Crystal & Space group & System & Theory & Remark & Result & measured \\
\hline
Ba$_{3}$EuO$_{4}$ & #221 & - & PBE & - & formation energy -2.52 eV/atom & - \\
ordered In$_{0.5}$Ga$_{0.5}$Se & #8 & 2D slab, 3 layers & r2SCAN+rVV10 & doubtful & electron affinity 3.89 eV & - \\
ordered Ge$_{0.7}$Si$_{0.3}$ & #160 & neutral germanium monovacancy (site 1 of 7), 40-atom cell, Ge-rich & SCAN & doubtful: it includes the strain energy of another functional's geometry & formation energy 2.98 eV & - \\
rutile O$_{2}$V & #136 & (1 0 0) face, 6.8 Å film & CHGNet 0.3.0 (machine-learned potential) & - & surface energy 0.51 J/m2 & - \\
CaIn$_{2}$ & #194 & - & r2SCAN & - & density of states within about 0.2 eV of the Fermi level 0.128 states/eV per atom & - \\
Bi2Sb2Se3Te3 & - & Br substituting for Te (site 2 of 3) in a sheet, 1 in 6 & PBE & doubtful & work function 4.53 eV & - \\
MnZnS2 & - & (110) film, about 7 Å thick ({100} on the underlying cubic axes), with Sn for the outermost Mn & r2SCAN & doubtful & spin polarisation near the Fermi level 60.12 % & - \\
PbS$_{2}$Sn & #38 & (0 1 0) face, 6.2 Å film & PBEsol & - & surface energy 0.51 J/m2 & - \\
RuNi & P4/mmm & - & PBE & - & lattice constant a 2.594 Å; lattice constant c 3.680 Å; density 10.71 g/cm³; mean distance to the nearest neighbour 2.594 Å; shortest distance between two atoms 2.594 Å & - \\
InGaAl2P4 & P1 & - & PBE & - & theoretical band gap 1.36 eV & - \\
CuO$_{2}$Sn & #99 & 2D slab, 3 layers & rVV10 & - & mean distance to the nearest neighbour 2.042 Å; height between the outermost atoms 10.32 Å; mean spacing of the layers 4.374 Å & - \\
TiGe2O6 & C2 & (001) surface, 17.3 Å film & PBEsol & - & electron affinity 4.26 eV & - \\
Sr4Ti2NbSnO12 & I4/mmm & - & MACE-MPA-0 (machine-learned potential) & - & formation energy -2.97 eV/atom & - \\
GePb & #156 & substitutional antimony on the lead site (site 1 of 3), 1 in 12 & PET-OMat-S (machine-learned potential) & - & substitution energy 0.40 eV & - \\
ordered Na$_{0.5}$Li$_{0.5}$NbO$_{3}$ & #146 & neutral sodium self-interstitial, 40-atom cell & PBE & - & largest shift of a host atom 0.544 Å & - \\
As$_{2}$GaIn$_{2}$P & #8 & (0 1 0) face, 4.2 Å film & WC & - & ionization potential 5.16 eV & - \\
SnSiO4 & Cmmm & neutral Si vacancy, under +1.5% of biaxial strain in the (001) plane ({001} on the underlying tetragonal axes), 24-atom cell, from the pure elements & LDA & doubtful: it includes the strain energy of another functional's geometry & formation energy 13.77 eV & - \\
GeN$_{4}$Si$_{2}$ & #11 & (0 1 0) face, 4.4 Å film & LDA & - & surface energy 2.96 J/m2 & - \\
4H-Cu & - & (10$\bar{1}$0) face, 6.7 Å film & LDA & - & work function 5.04 eV & Cu (Fm-3m): work function 4.4 eV (solid, thermionic emission) \\
GeSiTa & #153 & substitutional vanadium on the tantalum site, 1 in 9 & LAK & - & density of states within about 0.4 eV of the Fermi level 0.308 states/eV per atom & - \\
ordered Al$_{0.5}$Ga$_{0.5}$F$_{3}$ & #148 & - & GW (G0W0@PBEsol) & - & theoretical band gap 10.21 eV & - \\
2H-CuGaO$_{2}$ & #194 & - & PBE0 & - & theoretical widest gap near the Fermi level 3.081 eV; theoretical gap between filled and empty levels 3.081 eV & CuGaO2 (delafossite): optical gap 3.6 eV (direct absorption edge) \\
β-cristobalite O$_{2}$Si & #122 & (1 1 0) face, 7.1 Å film & PBE0@PBE & - & ionization potential 9.92 eV & O2Si (amorphous): ionisation energy 9.4 eV \\
ordered Cd$_{0.75}$Hg$_{0.25}$Cl$_{1.25}$Br$_{0.75}$ & #8 & 2D slab, 1 layer & PBE+D3(BJ) & - & electron affinity 4.69 eV & - \\
ordered H$_{2}$Cd$_{0.5}$Zn$_{0.5}$O$_{2}$ & #10 & 2D slab, 1 layer & rev-vdW-DF2 & - & ionization potential 4.36 eV & - \\
ordered NbAs$_{0.5}$P$_{0.5}$ & #44 & (0 1 0) face, 3.4 Å film & revPBE & - & ionization potential 4.73 eV & - \\
Cu$_{2}$S$_{4}$SnZn & #82 & substitutional antimony on the tin site, 1 in 4 & MACE-MPA-0 (machine-learned potential) & - & substitution energy 1.10 eV & - \\
WN & P63mc & (10-10) surface, 5.1 Å film & PBE & - & mean distance to the nearest neighbour 1.919 Å; distance between the film's outermost nuclei 3.452 Å; shortest distance between two atoms 1.919 Å & - \\
ordered YSc$_{0.5}$Ga$_{0.5}$N$_{2}$ & #160 & neutral oxygen at an interstitial site, 32-atom cell & PBEsol & - & largest shift of a host atom 0.487 Å & - \\
ordered CdSe$_{0.5}$Te$_{0.5}$ & #156 & neutral selenium-on-cadmium antisite defect (next to 1 Se and 3 Te), 36-atom cell, from the pure elements & PBEsol & doubtful: it includes the strain energy of another functional's geometry & formation energy 1.95 eV & - \\
AlN & F-43m & - & PET-OMat-S (machine-learned potential) & - & volume 10.7 Å³/atom & AlN (P63mc): volume 10.43 Å³/atom (diffraction) \\
Ta2Se3S2 & C2/m & - & vdW-DF-cx & - & volume 21.8 Å³/atom & - \\